Q: What does HSE06@PBE give for the (11-20) Mg<sub>2</sub>AsI surface (space group R3m) (8.9 Å thin film)?
A: The computed smallest direct gap is 2.120 eV.

Task: estimate the HSE06@PBE result for a sheet of CdI2-type magnesium iodide (2-layer stack).
Answer: computed smallest direct gap 4.909 eV

Task: estimate the HSE06@PBE result for the (11-20) KCaCO<sub>3</sub>F surface (space group P-6m2) (7.7 Å thin film).
Answer: computed smallest direct gap 5.492 eV

When bulk HfO2 (monoclinic, P21/c) is measured, the smallest direct gap is 5.61 eV (powder, 300 K, diffuse reflectance).
Task: estimate the HSE03 result for the (100) surface of HfO2 (space group P42/nmc) (5.4 Å film).
Answer: computed smallest direct gap 3.689 eV